Computed values

compound  space group  case  functional  remark  result  lab value
scheelite-type GeHfO4  -  -  TASK  -  calculated energy band gap 5.73 eV  -
NbAu3  P4/mmm  -  r²SCAN+rVV10  -  ΔH_f -0.14 eV atom⁻¹  -
orthorhombic Au2Cu2ScSn  No. 44  -  optB88-vdW  -  average volume per atom 17.8 Å^3/atom  -
triclinic ClI5In2KLa  No. 1  -  PET-MAD-S 1.6 (machine-learned potential)  without LO-TO splitting  highest-frequency Γ mode without LO–TO splitting 210 1/cm  -
rhombohedral MoS2  -  -0.8% biaxial strain in the (0001) plane  rev-vdW-DF2  -  average volume per atom 17.7 Å^3/atom  unstrained MoS2 (R3m): volume 17.68 Å³/atom (diffraction)
tetragonal AgInTaZn  No. 99  -  HISS  -  lowest zone-centre optic mode frequency (negative when imaginary) 80.28 1/cm  -
ε-MoO3  -  +4.5% biaxial strain in the (001) plane  LDA  -  total energy per atom referenced to zero strain 37.25 meV per atom; average in-plane stress (σ_xx + σ_yy)/2 (tensile > 0) 9.968 GPa  -
monoclinic AgCu3In  No. 8  -  PBEsol  -  average volume per atom 14.3 Å^3/atom  -